First-principles data

crystal; space group; system; measured; functional; result
MnLiI3; R-3; -; -; r²SCAN+rVV10; "maximum magnetic moment on an individual atom 4.54 Bohr magnetons; μ_0M 0.00 T; energetic preference for ferromagnetism over the lowest-lying alternative ordering -3.3 meV per magnetic atom"
Co3O4; Fd-3m; (311) surface; -; r2SCAN meta-GGA; surface energy per unit area 1.94 J/m²
orthorhombic ZnGeN2(010) surface; -; -; -; DD-RSH-CAM, as a correction to r²SCAN+rVV10; "depth of the DD-RSH-CAM conduction band minimum below the vacuum level 3.33 eV; E_vac − E_VBM (DD-RSH-CAM, lowest-energy surface) 7.15 eV"
PtCeSi2(111) surface; Cmcm; -; -; r2SCAN meta-GGA; work function Φ 4.05 eV
MoTc2B; Cmcm; -; -; r2SCAN meta-GGA; incompressibility 325 GPa
Zr3N2; R-3c; Pb at infinite dilution; -; r2SCAN meta-GGA; "solution energy of Pb 4.18 eV; solution energy of Pb at the solubility limit 4.85 eV; Pb impurity relaxation volume Ω_rel 6.5 Å^3"
Al16CuAg15Se8S24; P1; -; -; r²SCANh; cell volume per atom 21.8 Å³ per atom
IrScAs; P-62m; -; -; r2SCAN meta-GGA; "shear modulus μ 77 GPa; Young's modulus E 201 GPa"
CrFe2Ge; Fm-3m; -; -; r2SCAN meta-GGA; cell volume per atom 12.0 Å³ per atom
monoclinic Gd2O3; C2/m; -; bulk modulus 114 GPa (powder, sonic resonance); r2SCAN meta-GGA; incompressibility 146 GPa
AgMg2GaTe4; I-42m; -; -; r2SCAN meta-GGA; "ρ 4.74 g/cm³; formation energy with respect to competing phases 14 meV atom⁻¹; atomization energy per atom 2.96 eV per atom"
GaAlP2; P-4m2; -; -; r2SCAN meta-GGA; "shear modulus μ 54 GPa; Young's modulus E 136 GPa"
AlSbSe3; Cmc21; -; -; r²SCAN+rVV10; "ρ 4.65 g/cm³; formation energy with respect to competing phases 32 meV atom⁻¹; atomization energy per atom 3.54 eV per atom"
BaNd2CuO5; P4/mbm; -; -; r2SCAN meta-GGA; E_form -2.88 eV per atom
NbCu3Te2S2(001) surface; Cmm2; -; -; r2SCAN meta-GGA; surface energy per unit area 0.46 J/m²
Zr8C3N2; C2/m; -; -; r²SCAN+rVV10; incompressibility 165 GPa
TiScSb; I4/mmm; -; -; r²SCAN+rVV10; E_form -0.82 eV per atom
NiCoTi2; P4/mmm; -; -; GGA-PBEsol; cell volume per atom 12.9 Å³ per atom
perovskite FeYO3(121) surface; -; -; -; r²SCAN+U; IP 6.02 eV
CdAg2GeTeSe3; Cm; -; -; derived from HSE06, and from the study of doping limits (r²SCAN+rVV10, against HSE06's band edges); energy difference between the n-type and p-type doping limits 0.51 eV
SnTiO4; P-421m; V_Sn⁰ center, in the tin-rich limit; -; r2SCAN meta-GGA; ΔE_f 9.72 eV
Cu2BaGeS4; P3121; -; -; the study of doping limits (r²SCAN, against HSE06's band edges); "n-type Fermi-level limit below E_C 1.04 eV; p-type doping limit relative to the valence band maximum 0.16 eV; lower of the two doping limits, each measured into the gap from its band edge 0.16 eV"
V3NbO8; Cm; -; -; r²SCAN+U; incompressibility 166 GPa
Ga2BaO4; P63; -; -; HSE06 hybrid DFT; calculated energy band gap 4.84 eV
Ga2Mn3O8; C2/m; -; -; r²SCAN, with faces that a learned potential relaxed and DFT didn't; nanoparticle formation energy ΔE_f at a size of 5 nm, using slab models relaxed only with a machine-learned interatomic potential -1.939 eV per atom
SnZnAg2SeS3; Cm; -; -; HSE06 hybrid DFT; calculated direct band gap 1.13 eV
BeSiAsP; I212121; -; -; HSE06 hybrid DFT; calculated energy band gap 1.49 eV
Ca2Al3Ge; R-3m; -; -; r2SCAN meta-GGA; "crystal elongation from the Wulff construction 1; flatness of the equilibrium crystal shape 1.11; largest {hkl} Wulff area fraction 21 %; weighted surface energy of the Wulff shape 0.907 J/m²; E_form (5 nm NP) -0.266 eV per atom; Wulff shape sphericity Ψ 0.97"
Pa3LiO8; Pm-3m; -; -; HSE06 hybrid DFT; "calculated direct band gap 4.35 eV; ρ 9.27 g/cm³; formation energy with respect to competing phases -28 meV atom⁻¹"
ZrTe4; P21/m; -; -; r2SCAN meta-GGA; magnetization M 0.00 μB/atom
GaCa2GeN; P21/m; -; -; r²SCAN+rVV10; E_form -0.88 eV per atom
ordered W0.875Mo0.125(13-41) surface; R-3m; -; -; r2SCAN meta-GGA; work function Φ 4.27 eV